Compound & Space group & System & Functional & Remark & Volume [Å³ per atom] & measured \\
\hline
LiZnP & No. 216 & -1% biaxial strain in the (111) plane & r2SCAN & - & 15.2 & unstrained LiZnP (F-43m): volume 16.08 Å³/atom (diffraction) \\
La2YCd & P4/mmm & - & HSE12+SOC & - & 32.4 & - \\
Zr5In & No. 65 & - & r2SCAN+SOC & - & 22.8 & - \\
SnS2 & No. 72 & - & rev-vdW-DF2 & - & 29.2 & - \\
TaWMo2S8 & No. 156 & +1% biaxial strain in the (0001) plane & r2SCAN+D3(BJ) & - & 18.6 & - \\
MgTi5 & No. 187 & - & PBEsol & - & 17.5 & - \\
Ba2LaRuO6 & No. 148 & -0.75% biaxial strain in the (0001) plane & SevenNet-0 (machine-learned potential) & not the ground state & 16.1 & unstrained Ba2LaRuO6 (P-1): volume 15.59 Å³/atom (diffraction) \\
Cr2Mn3Al & No. 123 & at 10 GPa & rSCAN & - & 10.8 & - \\
Ga3Al2NSb4 & No. 160 & - & PBEsol & - & 25.4 & - \\
ordered Cd0.25Hg0.75Te & No. 38 & - & Stillinger-Weber (force field) & - & 36.4 & - \\
PbGeSi6 & Amm2 & - & PBEsol & - & 22.3 & - \\
CoAl3 & No. 123 & - & r2SCAN & - & 13.8 & - \\
Cs2GeCl5I & No. 107 & - & AM05 & - & 33.7 & - \\
ordered NaIn0.5Al0.5Se1.5S0.5 & No. 1 & - & r2SCAN & - & 27.2 & - \\
ordered Sn0.4375Ge0.5625 & No. 156 & - & HISS+SOC & - & 27.5 & - \\
Co4CuAgAl2 & Cmmm & +1.5% biaxial strain in the (001) plane & EAM (force field) & - & 13.7 & - \\